Computed values

OPYZn (P4/nmm)
functional: GW (G0W0@HSE06)
computed smallest direct gap: 2.211 eV

GeSi₄Sn (I-4m2), (001) biaxial strain, ε = -0.75%
functional: r2SCAN0
computed smallest direct gap: 1.641 eV

Bi₂SSb₂SeTe₄ (Cm), ε_[001] = -2%, uniaxial
functional: optPBE-vdW
computed smallest direct gap: 0.513 eV

ordered Sc₀.₅Al₀.₅N (R3m), (0001) biaxial strain, ε = +2%
functional: DD-RSH-CAM
computed smallest direct gap: 4.804 eV

zinc-blende BN, ε_[111] = -1.5%, uniaxial
functional: DFT (LDA)
computed smallest direct gap: 8.687 eV
experimental value: BN (hexagonal layered, P63/mmc): smallest direct gap = 6.36 eV (film, 300 K, photocurrent excitation spectroscopy)

Hf4TiS6Se4 (P3m1), +1% uniaxial strain along [1-100]
functional: HSE06+D3(BJ)
computed smallest direct gap: 0.942 eV
energy relative to the unstrained cell: 0.934 meV/atom
uniaxial stress, positive in tension: 1.385 GPa

CaO₃Sn (Imma)
functional: HLE17
computed smallest direct gap: 2.835 eV

Sr2CaSnTe4 (P2/m)
functional: HISS+SOC
computed smallest direct gap: 2.380 eV

KAuSe2O8 (P-1), on the lattice of RbAuSe2O8
functional: r2SCAN+D3(BJ)-ATM
computed smallest direct gap: 2.493 eV

Cs₂HfNa₂Te₄ (C222)
functional: GW (G0W0@r2SCAN)
computed smallest direct gap: 3.762 eV

ordered Mg₀.₅Zn₀.₅O (P6₃mc), at 1.5 GPa
functional: DFT-r2SCAN
computed smallest direct gap: 2.265 eV
experimental value: Mg0.5Zn0.5O (alloy, P63mc): band gap = 4.5 eV (film)

Cl₄InK₂Rb (P2/m), (001) biaxial strain, ε = +0.75%
functional: HISS
computed smallest direct gap: 4.703 eV